Simulation summary

crystal & symmetry & system & theory & remark & result & experimental value \\
\hline
Ag$_{2}$RuSc$_{3}$ & P4/mmm & on the lattice of Sc3RuPt2 & DFT (PBEsol) & - & ρ(300 K) 12 μΩ·cm & - \\
Mo$_{2}$LaSi$_{2}$C & P4/mmm & +1.6% uniaxial strain along [110] & vdW-DF3-opt2 & - & average volume per atom 16 Å³ per atom & - \\
TlSrBaRbI$_{6}$ & R3 & - & vdW-DF2 & - & average electron effective mass 1.00 mₑ & - \\
FeGa2Al6 & P-62m & - & AM05 & - & DOS near E$_{F}$ (about ±0.2 eV) 0.307 states/eV per atom; spin polarization near E$_{F}$ 10.81 %; highest spin magnetic moment among all atomic sites 0.437 μB & - \\
PbBaSe$_{2}$ & P4/mmm & - & DFT-LDA & - & lowest zone-centre optic mode frequency (negative when imaginary) -57.19 cm⁻¹ & - \\
SrAuZn2Ga & I4mm & - & DFT (PBEsol) & without LO-TO splitting & highest optical phonon frequency at Γ 188 cm⁻¹ & - \\
RbKSrCaSb2 & Pmm2 & - & SG4 & doubtful: it includes the strain energy of another functional's geometry & energy of mixing ΔE$_{mix}$ (reference states: RbKCa$_{2}$Sb$_{2}$ and RbKSr$_{2}$Sb$_{2}$, both in space group P4mm) 8.966 meV/atom & - \\
Li2PtSb & F-43m & - & r2SCAN meta-GGA & - & dimensionless electron–phonon coupling λ$_{el}$-ph 0.545; electronic mean free path at T = 300 K 7.435 nm & - \\
AgK$_{2}$SbO$_{4}$ & I-4 & - & DFT (PBEsol) & doubtful & average ε$_{∞}$ 3.942; direction-averaged n(0) 1.985 & - \\
Ba4Bi3SbO10 & P1 & - & HSE06 hybrid DFT & - & ΔH$_{f}$ -1.9 eV atom⁻¹ & - \\
SnZn$_{2}$AuSr & I4mm & - & r2SCAN meta-GGA & - & ΔH$_{f}$ -0.5 eV atom⁻¹ & - \\
BSi2P & I-42d & at 6 GPa & PBEsol+D3 & - & average volume per atom 15 Å³ per atom & - \\
ordered In$_{0.5}$Al$_{0.25}$Ga$_{0.25}$S$_{0.25}$Se$_{0.75}$ & Cm & - & DD-RSH-CAM & - & calculated bandgap 2.3 eV & - \\
ZnCoRe$_{2}$ & P4mm & on the lattice of Mn2CoZn & PET-OMat-S (machine-learned potential) & without LO-TO splitting & highest optical phonon frequency at Γ 290 cm⁻¹ & - \\
spinel cadmium indate & - & -2.4% biaxial strain in the (111) plane & HSE06 hybrid DFT & - & average volume per atom 13 Å³ per atom & unstrained CdIn2O4 (Fd-3m): volume = 13.75 Å³/atom (diffraction) \\
VCsOBrCl$_{3}$ & P1 & - & DFT (PBEsol) & doubtful & directionally averaged hole effective mass (harmonic mean) 2.702 mₑ & - \\
ScInN2 & R-3m & - & DFT (PBEsol) & - & ΔH$_{f}$ -0.9 eV atom⁻¹ & - \\
cubic barium zirconate & Pm-3m & -1% uniaxial strain along [001] & B3PW91 & - & calculated bandgap 4.9 eV & unstrained BaZrO3 (cubic perovskite, Pm-3m): band gap = 5.3 eV \\
ordered Zr$_{0.5}$Ti$_{0.5}$NiGe$_{2}$ & P4mm & at 15 GPa & HSE06 hybrid DFT & - & calculated bandgap 0.0 eV & - \\
orthorhombic ruthenium diboride & - & -1% biaxial strain in the (100) plane & PBEsol+DMFT & - & maximum PM-phase persistent d-shell moment 0.065 μB; max. d-shell μ$_{inst}$ 1.502 μB; quasiparticle mass renormalisation 1.071 & - \\
Sc$_{2}$Te$_{3}$ (scandium(III) telluride) & R-3c & - & r2SCAN+D3(BJ) & - & ΔH$_{f}$ -1.4 eV atom⁻¹ & - \\
InPd2Cu & Fm-3m & - & MS0 & - & average volume per atom 15 Å³ per atom & - \\
trigonal Se & P3121 & +1.6% biaxial strain in the (11-20) plane & r2SCAN+D3(BJ) & - & cell parameter along the c axis 5.102 Å; ρ 4.801 g/cm^3; mean nearest-neighbor separation 2.388 Å; shortest Se–X distance (X in the first shell) 2.387 Å; distance from selenium to the furthest atom in its first coordination sphere 2.391 Å; out-of-plane strain normal to (11-20) -2.022 % & unstrained Se (grey, P3121): density = 4810 kg/m³; unstrained Se (grey, hexagonal (A8), P3121): a = 4.364, c = 4.959 Å (293 K) \\
NiTiSi$_{4}$ & P4/mmm & +1.6% biaxial strain in the (100) plane & HSE06 hybrid DFT & - & calculated bandgap 0.0 eV & - \\